| formula | symmetry | system | experiment | functional | remark | result |
|---|---|---|---|---|---|---|
| TaNbN | P1 | - | - | DFT (PBE) | doubtful: it includes the strain energy of another functional's geometry | mixing enthalpy with respect to P-31m Nb2N and P-31m Ta2N -6.077 meV per atom |
| MnFeNi6 | Fm-3m | substitutional zinc on the nickel site (Zn_Ni), 1 in 24 | - | DFT (PBEsol) | - | density of states within about 0.4 eV of the Fermi energy 0.831 states/eV per atom; spin polarization around the Fermi energy -23.54 %; total spin moment per cell 37.92 μ_B; largest on-site spin moment 3.077 μ_B |
| Si2CGe | P3m1 | (11-20) face, 10.3 Å film | - | DFT-LDA | - | density of states within about 0.2 eV of the Fermi energy 0.193 states/eV per atom |
| Al | Fm-3m | (110) surface, 8.5 Å film | work function = 4.3 eV (fcc, (110) face, ultraviolet photoemission) | PBEsol+D3(BJ) | - | workfunction 3.93 eV |
| TiSnS2Se2 | Cm | 2D sheet, 2 layers | - | rev-vdW-DF2 | - | density of states within about 0.2 eV of the Fermi energy 0.218 states/eV per atom |
| NbWS4 | P-6m2 | - | - | r²SCAN+rVV10 | doubtful | density of states within about 0.4 eV of the Fermi energy 0.347 states/eV per atom |
| rock salt chromium nitride | Fm-3m | - | - | DFT (PBE) | not the ground state | magnetization M 1.05 μB per atom |
| AuAg | P-6m2 | (11-20) face, 8.6 Å film | - | DFT (PBE) | doubtful: it includes the strain energy of another functional's geometry | surface energy σ 0.98 J/m2 |
| Zr2TiN3 | I4/mmm | - | - | r2SCAN meta-GGA | - | density of states within about 0.2 eV of the Fermi energy 0.368 states/eV per atom |
| zinc blende SiGe | - | - | Si0.5Ge0.5 (alloy, amorphous): optical gap = 1.45 eV (film, hydrogenated a-Si,Ge:H, about 50 at.% Ge, glow discharge, Tauc plot) | HSE06 hybrid DFT | - | calculated Eg 1.13 eV |
| PTaC2 | R3m | (11-20) surface, 12.1 Å film | - | DFT (PBEsol) | doubtful: the cells may differ in a second way, such as a distortion that only some of them made, so their differences needn't come from the stated change | surface energy σ 1.09 J/m2 |
| SnCrTe3 | - | sheet | - | SCAN | - | IP 4.80 eV |
| rhombohedral GeSe | R3m | sheet, 5 layers | GeSe (Pnma): work function = 5.27 eV (photoemission) | rVV10 | doubtful | workfunction 5.36 eV |
| SnGeSi2O8 | Immm | - | - | DFT (PBE) | doubtful: it includes the strain energy of another functional's geometry | formation energy per atom -1.97 eV/atom |
| scandium(III) telluride (Sc2Te3) | - | 2D sheet | - | DFT (PBEsol) | - | lattice parameter along the a axis 4.067 Å; thickness t measured between outermost atomic centres 6.841 Å |
| TaSi5C6 | P3m1 | - | - | GFN1-xTB (tight binding) | - | density of states within about 0.4 eV of the Fermi energy 0.195 states/eV per atom |